PtFe3 (P4/mmm) (on the lattice of MnFe3) was studied in rSCAN, where its mean density of states in a window of roughly ±0.2 eV centred on E$_F$ equals 0.545 states/eV per atom, its mean Fermi velocity ⟨v$_F$⟩ equals 3.744 10⁵ m/s, its spin polarization near the Fermi level equals -61.73 % and its largest single-site spin moment (m$_{max}$) equals 2.840 μ_B. In experiments on unstrained PtFe3 (ordered fcc, Pm-3m), the ordered moment is 2.7 μB (for Fe).
tetragonal Sn$_2$GeSi (P-4m2, No. 115) (at 6 GPa) was studied in PET-MAD-S 1.6 (machine-learned potential) (remark: without LO-TO splitting), where its top zone-centre optical mode equals 369 1/cm.
Within PBEsol, monoclinic GaAl$_7$As$_8$ (C2/m, No. 12) (-0.75% uniaxial strain along [100]) is found to have an average volume per atom of 18.1 A^3/atom.
monoclinic PdNiCuAg (Cm, No. 8) was studied in LDA (remark: doubtful: it includes the strain energy of another functional's geometry), where its ΔE$_f$ equals 0.16 eV per atom.
Within GFN1-xTB (tight binding), tetragonal Al$_5$P$_3$As$_2$ (I-4m2, No. 119) is found to have a G$_H$ of 33.71 GPa, a Young's modulus (Voigt–Reuss–Hill average) of 86.93 GPa, an elastic constant C$_{11}$ of 121.8 GPa, an elastic constant C$_{12}$ of 30.02 GPa, an elastic constant C$_{13}$ of 54.34 GPa and an elastic constant C$_{33}$ of 98.41 GPa.
Within LDA (VWN), cubic Mg$_3$Sb (Pm-3m, No. 221) is found to have a mean density of states in a window of roughly ±0.2 eV centred on E$_F$ of 0.391 states/eV per atom.
monoclinic W$_4$SSe$_7$ (Pm, No. 6) was studied in GFN1-xTB (tight binding), where its average volume per atom equals 18.6 A^3/atom.
Ba3Sn2TiO9 (P4/mmm) (+1.6% biaxial strain in the (100) plane) was studied in PET-MAD-S 1.6+D3(BJ) (machine-learned potential), where its strain energy E$_s$ equals 7.147 meV per atom and its average in-plane stress (tensile positive) equals 5.070 GPa.
Within HSE06, rhombohedral PbSnSe$_2$Te (R3m, No. 160) is found to have a calculated VBM–CBM gap of 0.00 eV.
Within PBE, tetragonal FeCoPt$_2$ (I-4m2, No. 119) (on the lattice of FeCoNi2) is found to have a net magnetic moment μ of 1.07 μB/atom.
Within HSE06@PBE, monoclinic SSi$_3$O$_8$ (C2, No. 5) is found to have a calculated E$_g$ (direct) of 6.324 eV.
wurtzite InAs was studied in PBEsol (remark: without LO-TO splitting), where its top zone-centre optical mode equals 211 1/cm. Experimentally, InAs (P63mc) has a highest zone-centre phonon of 217.2 cm⁻¹ (nanostructure, 78 K, Raman scattering).
Within PBEsol, trigonal CdMgTe$_2$ (P3m1, No. 156) (at 1.5 GPa) is found to have a m$_e$* of 0.12 m0.
orthorhombic SnPtS$_2$Se$_2$ (Imm2, No. 44) was studied in MACE-MPA-0 (machine-learned potential), where its ΔE$_f$ equals -0.37 eV per atom.
trigonal HfSSe (P3m1, No. 156) was studied in rev-vdW-DF2, where its ΔE$_f$ equals -1.57 eV per atom.
the cobalt thallium nitride Co3TlN (Pm-3m, no. 221) (spins antiparallel between neighbouring (111) planes) was studied in PBE, where its net magnetic moment μ equals 0.00 μB/atom.
Within PBE+D3(BJ), orthorhombic WMo$_3$S$_8$ (Imm2, No. 44) (-1.2% biaxial strain in the (010) plane) is found to have an average volume per atom of 17.0 A^3/atom.
rhombohedral NaTiNBr (R3m, No. 160) was studied in PET-OMat-S (machine-learned potential), where its G$_H$ equals 35.61 GPa, its Young's modulus (Voigt–Reuss–Hill average) equals 90.73 GPa, its elastic constant C$_{11}$ equals 148.5 GPa, its elastic constant C$_{12}$ equals 57.65 GPa, its elastic constant C$_{13}$ equals 24.53 GPa and its elastic constant C$_{33}$ equals 108.5 GPa.
orthorhombic Nb$_2$CuAl (Pmmm, No. 47) was studied in PBEsol, where its mean density of states in a window of roughly ±0.2 eV centred on E$_F$ equals 0.651 states/eV per atom, its mean Fermi velocity ⟨v$_F$⟩ equals 3.853 10⁵ m/s, its G$_H$ equals 57.30 GPa, its Young's modulus (Voigt–Reuss–Hill average) equals 154.1 GPa, its VRH Poisson's ratio equals 0.345 and its longitudinal wave velocity of the polycrystalline aggregate equals 5.708 km/s.
Within PET-OMAD-S (machine-learned potential), orthorhombic W$_2$MoSi$_6$ (C222, No. 21) (+0.5% biaxial strain in the (100) plane) is found to have a strain energy E$_s$ of 0.982 meV per atom and an average in-plane stress (tensile positive) of 2.300 GPa.
Within PET-OMat-S+D3(BJ) (machine-learned potential), matlockite-type LaOCl (remark: without LO-TO splitting) is found to have a top zone-centre optical mode of 456 1/cm.
Within optB88-vdW, rhombohedral YSc$_2$InN$_4$ (R-3m, No. 166) (-3.6% uniaxial strain along [0001], other dimensions held) is found to have an orientationally averaged effective hole mass (harmonic average) of 0.589 m0.
Within r²SCAN, monoclinic Ti$_3$PtSi$_4$ (Pm, No. 6) is found to have a mean density of states in a window of roughly ±0.2 eV centred on E$_F$ of 0.559 states/eV per atom.
Within PBEsol, a sheet of In3Al2GaSe6 (on the lattice of In3Al2GaS6) (remark: doubtful) is found to have a m$_e$* of 0.47 m0.
Within PBE0, hexagonal GaS (P-6m2, No. 187) (-1.5% biaxial strain in the (0001) plane) is found to have a calculated VBM–CBM gap of 3.15 eV. Experimentally, unstrained GaS (phase not stated) has a band gap of 2.53 eV (single crystal, 298 K, indirect).
monoclinic TaNbN$_2$ (Cm, No. 8) was studied in PET-OMAD-S (machine-learned potential), where its ΔE$_f$ equals -1.29 eV per atom.
orthorhombic FeNiB$_2$ (Pmc2$_1$, No. 26) (+0.8% uniaxial strain along [010]) was studied in PBEsol, where its average volume per atom equals 7.7 A^3/atom.
Within WC, trigonal Zr$_2$RuN$_3$ (P-3m1, No. 164) is found to have a ΔE$_f$ of -1.42 eV per atom.
Within AM05, BiFeO3 (R3c) (spins alternating (0001) planes) is found to have a net magnetic moment μ of 0.00 μB/atom. In the lab, BiFeO3 (perovskite) shows a saturation moment per atom of 0.01 μB (in a saturating field, 5 K, weak ferromagnetism of canted antiferromagnet, epitaxial film, SQUID magnetometry).
tetragonal LiCuH$_2$ (P4/mmm, No. 123) was studied in vdW-DF, where its lowest zone-centre optic mode frequency (negative when imaginary) equals -638.7 1/cm.
Within r²SCAN, SnSi3C4 (P-43m) is found to have an average volume per atom of 11.6 A^3/atom.
trigonal GeSi$_5$C$_6$ (P3m1, No. 156) (+1.5% uniaxial strain along [11-20]) was studied in LDA, where its average volume per atom equals 10.6 A^3/atom.